Calculated properties

IrPdSi₂ (P2₁/m, no. 11) by MACE-MPA-0 (machine-learned potential) -> cell volume per atom 15 Å³ per atom
Li₅SbO₅ (C2/m, no. 12), -1.5% uniaxial strain parallel to [001] by DFT (PBEsol) -> cell volume per atom 10 Å³ per atom; vs expt.: unstrained Li5SbO5 (C2/m): volume 9.64 Å³/atom (diffraction)
VNiLa₂O₆ (P4/mmm, no. 123) by PET-OMat-S (machine-learned potential) -> cell volume per atom 12 Å³ per atom
HfAl₂CaO₆ (Imm2, no. 44) by PET-OMat-S (machine-learned potential) -> cell volume per atom 10 Å³ per atom
CsCl-type TiCo by DFT (PBE) -> cell volume per atom 13 Å³ per atom
Cu₅Ni (C2/m, no. 12), (001)-plane biaxial strain: -2.25% by PET-OMat-S (machine-learned potential) -> cell volume per atom 11 Å³ per atom
RuPtCu2Al8 (C222), -1.5% biaxial strain in the (001) plane by DFT (r2SCAN) -> cell volume per atom 15 Å³ per atom
Sn₃MgO₄ (Cm, no. 8), +1.2% uniaxial strain parallel to [001] by PBE+D3(BJ) -> cell volume per atom 16 Å³ per atom